{"compound": "alpha-quartz GeO2", "space_group": "P3221", "system": "-0.75% uniaxial strain along [1-100]", "method": "rigid-ion Morse (force field)", "mean atomic volume [Å³/atom]": 16.5, "lab value": "unstrained GeO2 (P3121): volume 13.54 Å³/atom (298 K, diffraction)"}
{"compound": "PtMnSi", "space_group": "F-43m", "method": "PBEsol", "mean atomic volume [Å³/atom]": 15.7}
{"compound": "zinc blende cadmium sulfide", "system": "pressurized to 1 GPa", "method": "PBEsol", "mean atomic volume [Å³/atom]": 24.4, "lab value": "CdS (F-43m) at ambient pressure: volume 24.81 Å³/atom (diffraction)"}
{"compound": "L12 YPd3", "space_group": "Pm-3m", "method": "LDA", "mean atomic volume [Å³/atom]": 16.2, "lab value": "volume 16.74 Å³/atom (diffraction)"}
{"compound": "zinc metastannate", "space_group": "R32", "method": "SevenNet-l3i5 (machine-learned potential)", "mean atomic volume [Å³/atom]": 11.9}
{"compound": "stannous sulfate", "space_group": "Pnma", "system": "pressurized to 9 GPa", "method": "r2SCAN+rVV10", "mean atomic volume [Å³/atom]": 11.7, "lab value": "SnSO4 (Pnma) at ambient pressure: volume 13.87 Å³/atom (diffraction)"}
{"compound": "Sr2TiRuO6", "space_group": "P4/mmm", "method": "MACE-MPA-0 (machine-learned potential)", "mean atomic volume [Å³/atom]": 12.4}
{"compound": "ordered Ba0.5Sr0.5HfO3", "space_group": "P4/mmm", "system": "-1% strain applied along the [010] axis", "method": "PBE", "mean atomic volume [Å³/atom]": 14.4}
{"compound": "scandium phosphide", "space_group": "P6_3/mmc", "method": "PBEsol", "mean atomic volume [Å³/atom]": 22.4, "lab value": "ScP (Fm-3m): volume 18.74 Å³/atom (diffraction)"}
{"compound": "ZnAl6SiN8", "space_group": "Pm", "system": "(010)-plane biaxial strain: -1.5%", "method": "PBE", "mean atomic volume [Å³/atom]": 10.4}
{"compound": "InAl3AsBi3", "space_group": "Cm", "system": "(001)-plane biaxial strain: +1.2%", "method": "r2SCAN", "mean atomic volume [Å³/atom]": 31.4}
{"compound": "HfCoNi2Si4", "space_group": "Pm", "system": "+1% strain applied along the [100] axis", "method": "PBEsol", "mean atomic volume [Å³/atom]": 12.9}
{"compound": "PbGe", "space_group": "I-4m2", "method": "PBEsol", "mean atomic volume [Å³/atom]": 24.9}
{"compound": "CoPt2NiSi4", "space_group": "Pm", "system": "pressurized to 1.5 GPa", "method": "rev-vdW-DF2", "mean atomic volume [Å³/atom]": 13.5}
{"compound": "Pb3HfNb2O9", "space_group": "Cmmm", "method": "SevenNet-0 (machine-learned potential)", "mean atomic volume [Å³/atom]": 14.1}
{"compound": "CuPt-ordered InAlP2", "space_group": "R3m", "system": "-1.5% biaxial strain in the (0001) plane", "method": "LDA", "mean atomic volume [Å³/atom]": 22.1}
{"compound": "Mg4CdZnO6", "space_group": "P-3m1", "system": "+1% strain applied along the [11-20] axis", "method": "SevenNet-0 (machine-learned potential)", "mean atomic volume [Å³/atom]": 10.4}
{"compound": "TiTaCo6", "space_group": "P4/mmm", "system": "+3.6% strain applied along the [100] axis", "method": "SevenNet-l3i5 (machine-learned potential)", "mean atomic volume [Å³/atom]": 12.0}
{"compound": "SnGeSi2O8", "space_group": "Pm", "system": "+1.5% biaxial strain in the (001) plane", "method": "rigid-ion Morse (force field)", "mean atomic volume [Å³/atom]": 9.6}
{"compound": "YScN2", "space_group": "P4/mmm", "method": "PBE", "mean atomic volume [Å³/atom]": 13.2}
{"compound": "MgEu2Hg2", "space_group": "P4/mbm", "method": "PBE+U", "mean atomic volume [Å³/atom]": 31.1}
{"compound": "Ru3Ir2Co", "space_group": "C2/m", "method": "PBEsol", "mean atomic volume [Å³/atom]": 13.1}
{"compound": "LaRu2As2", "space_group": "I4/mmm", "method": "PBE", "mean atomic volume [Å³/atom]": 19.3}
{"compound": "ordered ZnSe0.4Te0.6", "space_group": "I-4m2", "system": "-3% strain applied along the [001] axis", "method": "LDA", "mean atomic volume [Å³/atom]": 25.3}
{"compound": "SnSi4C5", "space_group": "R3m", "system": "+1.6% uniaxial strain along [0001]", "method": "GFN1-xTB (tight binding)", "mean atomic volume [Å³/atom]": 11.8}
{"compound": "YLuAl2O6", "space_group": "Pmma", "method": "SevenNet-0 (machine-learned potential)", "mean atomic volume [Å³/atom]": 10.3}
{"compound": "Ru2NiAl", "space_group": "Fm-3m", "system": "pressurized to 6 GPa", "method": "PBEsol", "mean atomic volume [Å³/atom]": 12.3}
{"compound": "InB3N4", "space_group": "Pmm2", "method": "PBE+D3(BJ)", "mean atomic volume [Å³/atom]": 11.2}
{"compound": "MnZn2SiO5", "space_group": "P4/nmm", "method": "PBE+U", "mean atomic volume [Å³/atom]": 11.4}
{"compound": "BC8 silicon", "system": "(001)-plane biaxial strain: -1.5%", "method": "LDA", "mean atomic volume [Å³/atom]": 17.3, "lab value": "unstrained Si (Ia-3): volume 18.26 Å³/atom (diffraction)"}
{"compound": "NaAgBi2O6", "space_group": "R3", "system": "pressurized to 2 GPa", "method": "PBEsol", "mean atomic volume [Å³/atom]": 13.3}
{"compound": "Ag6PbO5", "space_group": "I4mm", "method": "r2SCAN", "remark": "doubtful: it relaxed to a cell whose proportions differ from the given one's by over 8%", "mean atomic volume [Å³/atom]": 15.2}